First-principles data

compound  symmetry  case  functional  remark  result  observed
CdZnO<sub>2</sub>  I-42d  V<sub>Zn</sub><sup>0</sup> defect, 32-atom supercell  HSE06 hybrid DFT  doubtful  calculated widest gap near the Fermi level 0.545 eV  -
cubic CdS  F-43m  -  optB86b-vdW  -  calculated widest gap near the Fermi level 0.995 eV; calculated gap between filled and empty levels 0.995 eV  band gap = 2.42 eV (sphalerite, 298 K)
Y<sub>2</sub>MnS<sub>4</sub>  Cmc2<sub>1</sub>  O<sub>S</sub> defect (site 4 of 4), on 1 of 16 sublattice sites  HSE06 hybrid DFT  not the ground state  calculated widest gap near the Fermi level 1.680 eV; calculated gap between filled and empty levels 1.680 eV; net spin moment of the cell 20 μB; largest spin moment on one atom 4.557 μB  -
La<sub>2</sub>Sn<sub>2</sub>O<sub>7</sub> pyrochlore  -  -  SCAN+rVV10  -  calculated widest gap near the Fermi level 3.441 eV; calculated gap between filled and empty levels 3.441 eV  optical gap = 3.93 eV (cubic, hydrothermal powder, 13 nm crystallites, from absorption edge, UV-vis diffuse reflectance)
Li<sub>3</sub>RhH<sub>4</sub>  Cmcm  -  DFT-LDA  -  calculated widest gap near the Fermi level 0.333 eV; calculated gap between filled and empty levels 0.333 eV  -
InAl<sub>7</sub>PAs<sub>7</sub>  Cm  In<sub>Al</sub><sup>0</sup> defect (site 2 of 5), 32-atom supercell  DD-r2SCANH+SOC  -  calculated widest gap near the Fermi level 2.038 eV; calculated gap between filled and empty levels 2.038 eV  -
Sn<sub>3</sub>O<sub>4</sub>  P2<sub>1</sub>/c  -  DFT-LDA  -  calculated widest gap near the Fermi level 1.853 eV; calculated gap between filled and empty levels 1.853 eV  Sn3O4 (P21/c): band gap = 2.46 eV (powder, nanostructure, UV-vis diffuse reflectance)
In2PbF4  -  neutral Pb-on-In antisite in a sheet, 28-atom cell  HISS  doubtful  calculated widest gap near the Fermi level 2.241 eV; net spin moment of the cell 1 μB  -
K<sub>4</sub>Zr<sub>5</sub>O<sub>12</sub>  P-3m1  -  HSE06 hybrid DFT  -  calculated widest gap near the Fermi level 4.732 eV; calculated gap between filled and empty levels 4.732 eV  -
Rb<sub>2</sub>OsF<sub>2</sub>Br<sub>4</sub>  C2/m  Ga<sub>Os</sub> defect, on 1 of 4 sublattice sites  r2SCAN meta-GGA  -  calculated widest gap near the Fermi level 0.773 eV; calculated gap between filled and empty levels 0.000 eV  -
W<sub>2</sub>Se<sub>3</sub>Te  P-6m2  As<sub>Se</sub> defect (site 3 of 3), on 1 of 18 sublattice sites  HSE06+D3(BJ)  doubtful  calculated widest gap near the Fermi level 0.769 eV  -
Ge<sub>3</sub>Si  Pmm2  P<sub>Ge</sub> defect (next to 4 Ge), on 1 of 24 sublattice sites  r2SCAN meta-GGA  -  calculated widest gap near the Fermi level 0.279 eV; calculated gap between filled and empty levels 0.000 eV  -
In<sub>5</sub>Ga<sub>3</sub>Se<sub>4</sub>S<sub>4</sub>  P1  V<sub>Se</sub><sup>0</sup> defect (site 4 of 4), 32-atom supercell  DFT-LDA  -  calculated widest gap near the Fermi level 0.454 eV; calculated gap between filled and empty levels 0.454 eV  -
stannite Cu<sub>2</sub>HgGeS<sub>4</sub>  -  Si<sub>Cu</sub> defect, x_Si = 25%  WC  -  calculated widest gap near the Fermi level 0.660 eV; calculated gap between filled and empty levels 0.000 eV  undoped Cu2HgGeS4 (high-temperature orthorhombic, Pmn21): band gap = 1.6 eV
RaCd<sub>2</sub>P<sub>2</sub>  I4/mmm  Cd<sub>i</sub><sup>0</sup> defect, 25-atom supercell  HSE06 hybrid DFT  -  calculated widest gap near the Fermi level 0.313 eV; calculated gap between filled and empty levels 0.112 eV  -
In<sub>3</sub>Al<sub>3</sub>As<sub>4</sub>Sb<sub>2</sub>  Cm  Sb<sub>i</sub><sup>0</sup> defect, 36-atom supercell  HSE06 hybrid DFT  -  calculated widest gap near the Fermi level 0.542 eV; calculated gap between filled and empty levels 0.000 eV  -
WO3  P63/mcm  P substituting for O (next to 1 W), 1 in 18  HSE06 hybrid DFT  doubtful  calculated widest gap near the Fermi level 0.849 eV  WO3 (P21/c): band gap = 2.7 eV (n-type)
In<sub>2</sub>Ga<sub>2</sub>P<sub>3</sub>As  Amm2  Ti<sub>In</sub> defect, on 1 of 8 sublattice sites  HSE06 hybrid DFT  doubtful  calculated widest gap near the Fermi level 1.495 eV  -
ScIn2N3  Cc  -  HSE06 hybrid DFT  -  calculated widest gap near the Fermi level 2.309 eV; calculated gap between filled and empty levels 2.309 eV  -
Mg<sub>3</sub>Hg<sub>2</sub>ZnTe<sub>6</sub>  P3m1  Ga<sub>Mg</sub> defect (site 3 of 3), on 1 of 9 sublattice sites  HSE06 hybrid DFT  doubtful: the k-mesh, or the interpolation on it, may be too coarse  calculated widest gap near the Fermi level 0.637 eV  -
K<sub>2</sub>PbCr<sub>2</sub>O<sub>8</sub>  R-3m  V<sub>O</sub><sup>0</sup> defect (site 1 of 2), 26-atom supercell  BEEF-vdW  doubtful: the cell's symmetry or starting geometry may have kept it from a lower structure  calculated widest gap near the Fermi level 1.125 eV; calculated gap between filled and empty levels 0.000 eV  -
Ag3AsS4  Pmn21  Se substituting for Ag (site 2 of 2), 1 in 12  RS-DDH  -  calculated widest gap near the Fermi level 1.139 eV; calculated gap between filled and empty levels 1.139 eV; net spin moment of the cell 1 μB; largest spin moment on one atom 0.294 μB  -
VNbO<sub>4</sub>  Pmma  -  HSE06 hybrid DFT  doubtful  calculated widest gap near the Fermi level 1.290 eV  -
AgCuCdSnSe<sub>4</sub>  I-4  S<sub>Se</sub> defect, on 1 of 20 sublattice sites  PBE0  -  calculated widest gap near the Fermi level 1.383 eV; calculated gap between filled and empty levels 1.383 eV  -
orthorhombic CuGeO3  Pmma  -  r2SCANh  not the ground state  calculated widest gap near the Fermi level 2.474 eV; calculated gap between filled and empty levels 2.474 eV; largest spin moment on one atom 0.727 μB  optical gap = 3.5 eV (roughly, at an unstated temperature, from the absorption edge)
Chevrel-phase Mo<sub>3</sub>Te<sub>4</sub>  -  -  GGA-PBEsol  -  calculated widest gap near the Fermi level 0.532 eV  band gap = 0 eV (hR15, a metal, no gap)
CoSb2-type IrN<sub>2</sub>  -  O<sub>N</sub> defect (site 2 of 2), on 1 of 24 sublattice sites  HSE06 hybrid DFT  -  calculated widest gap near the Fermi level 0.862 eV; calculated gap between filled and empty levels 0.000 eV  -
AgBO<sub>2</sub>  I-42d  P<sub>O</sub> defect, on 1 of 16 sublattice sites  HSE06 hybrid DFT  -  calculated widest gap near the Fermi level 1.230 eV; calculated gap between filled and empty levels 0.553 eV; net spin moment of the cell 1 μB; largest spin moment on one atom 0.176 μB  -
Mg<sub>2</sub>Zn<sub>5</sub>Te<sub>7</sub>  Imm2  Al<sub>Zn</sub> defect (site 2 of 3), on 1 of 10 sublattice sites  HSE06 hybrid DFT  -  calculated widest gap near the Fermi level 2.151 eV; calculated gap between filled and empty levels 0.000 eV  -
Mg<sub>2</sub>CdZn<sub>2</sub>O<sub>5</sub>  Imm2  Cu<sub>Zn</sub> defect (site 1 of 2), on 1 of 10 sublattice sites  HSE06 hybrid DFT  -  calculated widest gap near the Fermi level 2.368 eV; calculated gap between filled and empty levels 2.368 eV; net spin moment of the cell 1 μB; largest spin moment on one atom 0.780 μB  -
MgSb<sub>4</sub>Te<sub>7</sub>  P-3m1  -  HSE06+D3(BJ)  -  calculated widest gap near the Fermi level 0.576 eV; calculated gap between filled and empty levels 0.576 eV  -
Y<sub>6</sub>IrO<sub>12</sub>  R-3  -  r2SCAN50  doubtful  calculated widest gap near the Fermi level 5.701 eV  -